DFT results

Formula, Space group, Case, expt., Method, Result
Na2S, "Pnma, No. 62", -, Na2S (Fm-3m): formation enthalpy -364.8 kJ/mol (298 K), HSE06 hybrid DFT, E_f -1.13 eV per atom
NiOsO4, P2/c, transition: Curie, -, "r²SCAN linear response, mean field", linear-response mean-field estimate of the Curie point 702 K
Na2LiAs, P63/mmc, -, -, r²SCAN+rVV10, magnetic moment per atom 0.00 μ_B/atom
O11S2TeZn3, "P1, No. 1", -, -, G₀W₀@r²SCAN, calculated difference between the direct and fundamental G0W0 band gaps without excitonic effects 0.04 eV
F6Pb2Zn, "Fm-3m, No. 225", -, -, r2SCAN meta-GGA, volumetric mass density 8.09 g/cm³; energy relative to competing phases 143 meV/atom; cohesive energy 3.81 eV per atom
ordered RbI0.75Br0.25, "Cmmm, No. 65", -, -, r²SCAN+rVV10, magnetic moment per atom 0.00 μ_B/atom
Cl2IrTh2, "P-3m1, No. 164", -, -, r²SCAN+rVV10, magnetic moment per atom 0.00 μ_B/atom
Cs3Na2Ni2F12, Cm, -, -, r²SCAN+U, V/N 16.6 Å^3/atom
BaHgSe2, Pmc21, -, -, r2SCAN meta-GGA, magnetic moment per atom 0.00 μ_B/atom
AsNNb2, "P63/mmc, No. 194", -, -, DFT (PBE), V/N 14.3 Å^3/atom
P4S5, "P21/m, No. 11", "gap: HSE06, wavelength: 589, thickness: 500", -, "an independent-particle absorption spectrum (r²SCAN+D4, shifted to HSE06's gap)", constringence 12.3
Ni2S6Zr3, "R3, No. 146", -, -, HSE06 hybrid DFT, calculated E_gap 0.71 eV
CoLi2O4V, "R-3m, No. 166", -, -, r2SCAN meta-GGA, largest site-resolved magnetic moment 1.37 μB; saturation magnetic polarisation J_s 0.00 T
BiK2Se4Y, "P2/m, No. 10", -, -, r²SCAN+rVV10, calculated E_gap 2.21 eV
BaBi2Sb, P-3m1, -, -, optB86b-vdW, volumetric mass density 8.68 g/cm³; energy relative to competing phases 38 meV/atom; electronic density of states at the Fermi level N(E_F) 0.58 per eV per atom
AsF4Li, "C2, No. 5", -, -, r2SCAN meta-GGA, V/N 15.6 Å^3/atom
Rb2BeTe2, Ibam, -, -, r2SCAN meta-GGA, E_f -0.97 eV per atom
Fe2O5Zn2, "P63/mmc, No. 194", -, -, r²SCAN+U, largest site-resolved magnetic moment 3.67 μB; saturation magnetic polarisation J_s 0.00 T; energy of the lowest non-ferromagnetic order relative to the ferromagnetic state -149 meV per magnetic atom
V3AsN, Cmcm, no spin, -, r2SCAN meta-GGA, volumetric mass density 6.78 g/cm³; cohesive energy 5.19 eV per atom; electronic density of states at the Fermi level N(E_F) 0.78 per eV per atom
strontiofluorite (F2Sr), -, -, volume 16.26 Å³/atom (diffraction), HSE06 hybrid DFT, V/N 16.4 Å^3/atom
AsLa3Sb3Y2, "P63/mcm, No. 193", -, -, r2SCAN meta-GGA, largest site-resolved magnetic moment 0.50 μB; saturation magnetic polarisation J_s 0.12 T; Fermi-level spin polarization magnitude 18 %; energy of the lowest non-ferromagnetic order relative to the ferromagnetic state 30 meV per magnetic atom
Li2O5Te2, "C2/c, No. 15", -, -, r²SCAN+rVV10, E_f -1.52 eV per atom
BIn2Pd6, "P-62m, No. 189", -, -, r2SCAN meta-GGA, shear modulus of elasticity 39 GPa; E 108 GPa
SrTi(BO3)2, P63/m, -, -, HSE06 hybrid DFT, calculated E_gap 4.82 eV